Calculated properties

Formula  Space group  Case  Method  Remark  Result  lab value
face-centered cubic Ag  -  -  LDA  -  B$_{0}$ 132 GPa  bulk modulus 103.6 GPa
WMo$_{3}$O$_{12}$  -  free-standing 2D crystal, both in-plane lattice constants changed by +1%  PBE  -  hole effective mass m$_{h}$* harmonically averaged over directions 1.283 mₑ; E$_{strain}$ -0.004 meV per atom; mean in-plane stress (σ$_{xx}$ + σ$_{yy}$)/2 (negative in compression) 1.290 N/m  -
orthorhombic Ti$_{2}$SiGe  Pmmm  under 10 GPa pressure  PBE  -  longest Si–X distance (X = first-shell neighbor) 2.835 Å; relative volume change -7.083 %  -
cubic Ca$_{2}$Ni$_{21}$B$_{6}$  Fm-3m  -  PBE  -  formation energy from the elements -0.2 eV atom⁻¹  -
rhombohedral MgCdS$_{2}$  R-3m  -  PBE  -  mean atomic volume 19 A^3/atom  -
Ge3Si  P-4m2  -1% uniaxial strain along [001]  PBEsol  -  lowest zone-centre optic mode frequency (negative when imaginary) 79.73 cm^-1  -
Ba3FeN3  P63/m  -  PBE  -  mean density of states in a window of roughly ±0.4 eV centred on E$_{F}$ 0.295 states/eV per atom; maximum local spin moment 1.349 μB  -
tetragonal TiGa  P4/nmm  -  r2SCAN  -  density ρ 5.994 g/cm³; average nearest-neighbour interatomic distance 2.820 Å; a-axis lattice constant 2.837 Å; c-axis length 8.095 Å; mean bond length between the Ga site and its 12 nearest neighbours 2.840 Å  -
rutile GeO2  P42/mnm  -1.2% uniaxial strain along [001]  rSCAN  -  E$_{strain}$ 2.181 meV per atom; σ$_{uniaxial}$ (tensile > 0) -5.901 GPa  -
GeS  -  free-standing 2D crystal, both in-plane lattice constants changed by +1%  SevenNet-0 (machine-learned potential)  without LO-TO splitting  highest-frequency Γ mode without LO–TO splitting 230 cm^-1  -
orthorhombic MnFe$_{2}$Co$_{3}$Ni$_{6}$  Pmm2  -  PET-OMat-S (machine-learned potential)  without LO-TO splitting  highest-frequency Γ mode without LO–TO splitting 279 cm^-1  -
rhombohedral Ru$_{2}$Co$_{2}$Ni  R3m  -  PBEsol  -  maximum local spin moment 1.689 μB  -
cubic KCaZrNbO$_{6}$  F-43m  -  PBEsol  -  mean atomic volume 13 A^3/atom  -
trigonal SrGe$_{2}$Si$_{2}$  P-3m1  -  MACE-MPA-0 (machine-learned potential)  -  second-order elastic constant C$_{44}$ 30.45 GPa; polycrystalline Poisson's ratio ν (Hill average) 0.361; longitudinal acoustic velocity (polycrystalline average) 3.930 km s⁻¹; polycrystalline shear wave velocity 1.834 km s⁻¹; Debye characteristic temperature from elastic data 216.5 K  -
rhombohedral Ga$_{2}$TeSe  R3m  (0001) in-plane biaxial strain of -2.4%  HSE06@PBE  -  calculated energy band gap 1.4 eV  GaTe0.5Se0.5 (alloy, monoclinic, C2/m): band gap 1.8 eV (nanostructure, photoluminescence)
ω-Ti  -  (11-20) in-plane biaxial strain of -1.6%  EAM (force field)  -  lowest zone-centre optic mode frequency (negative when imaginary) -101.8 cm^-1  -
SnSiO4  I-4m2  -  PBE  -  second-order elastic constant C$_{13}$ 125.5 GPa; second-order elastic constant C$_{33}$ 261.2 GPa; second-order elastic constant C$_{44}$ 70.12 GPa; polycrystalline Poisson's ratio ν (Hill average) 0.317; longitudinal acoustic velocity (polycrystalline average) 7.044 km s⁻¹; polycrystalline shear wave velocity 3.649 km s⁻¹  -
CsKF2  P4/mmm  -  PET-MAD-S 1.6 (machine-learned potential)  -  VRH shear modulus G 11.32 GPa; polycrystalline Young's modulus (Hill) 29.58 GPa; second-order elastic constant C$_{11}$ 41.13 GPa; second-order elastic constant C$_{12}$ 25.40 GPa; second-order elastic constant C$_{13}$ 9.77 GPa; second-order elastic constant C$_{33}$ 57.29 GPa  -
GaSe  -  sheet  PBEsol+D3  -  average in-plane Young's modulus Y$_{2D}$ 71.93 N/m  -
trigonal CdHgTe$_{2}$  P3m1  +2% (0001) biaxial strain, out-of-plane dimension fixed  HSE06  -  calculated E$_{g}$^dir 0.283 eV  -
wurtzite InP  P6$_{3}$mc  -  AM05  -  calculated energy band gap 0.7 eV  InP (P63mc): band gap 1.42 eV (nanostructure, 300 K, photoluminescence)
Pb2SSe  -  sheet, +1.5% biaxial strain in its plane  WC  doubtful  conduction band minimum below the vacuum level 3.3 eV  -
CsCl-type TiRu  -  +3.6% (111) biaxial strain, out-of-plane dimension fixed  MACE-MPA-0 (machine-learned potential)  without LO-TO splitting  highest-frequency Γ mode without LO–TO splitting 184 cm^-1  -
BiSbSe2Te  R3m  +2.4% biaxial strain in the (0001) plane, other dimensions held  PBE+D3(BJ)  -  calculated E$_{g}$^dir 0.366 eV  unstrained BiSbSe2Te (alloy, R-3m): band gap 0.26 eV (5 K, onset of infrared transmittance)
orthorhombic FeSb  Cmcm  (001) in-plane biaxial strain of -0.5%  PET-OMat-S (machine-learned potential)  -  E$_{strain}$ 0.441 meV per atom; mean in-plane stress (negative in compression) -0.827 GPa  -
tetragonal InNaO  P4/mmm  -  PBE  doubtful: it includes the strain energy of another functional's geometry  formation energy from the elements -0.9 eV atom⁻¹  -
cubic Ag$_{3}$Sb  Pm-3m  -  PET-OMat-S (machine-learned potential)  without LO-TO splitting  highest-frequency Γ mode without LO–TO splitting 128 cm^-1  -
orthorhombic ZnGeO$_{2}$  Pnma  in the unit cell of SnGeO$_{2}$  HSE06@PBE  -  calculated energy band gap 2.4 eV  -
trigonal HfSi$_{3}$C$_{4}$  P3m1  -  PBEsol  -  formation energy from the elements -0.1 eV atom⁻¹  -
B2 NiAl  Pm-3m  -  PBE  -  B$_{0}$ 157 GPa  bulk modulus 158 GPa
orthorhombic NbAg  Pmma  -  r2SCAN  -  mean density of states in a window of roughly ±0.2 eV centred on E$_{F}$ 0.604 states/eV per atom; average electron speed at the Fermi level 5.039 10⁵ m/s  -
hexagonal YAlO$_{3}$  P6$_{3}$/mmc  -  optB88-vdW  -  relative total energy (Pm-3m phase taken as zero) -25.73 meV per atom  -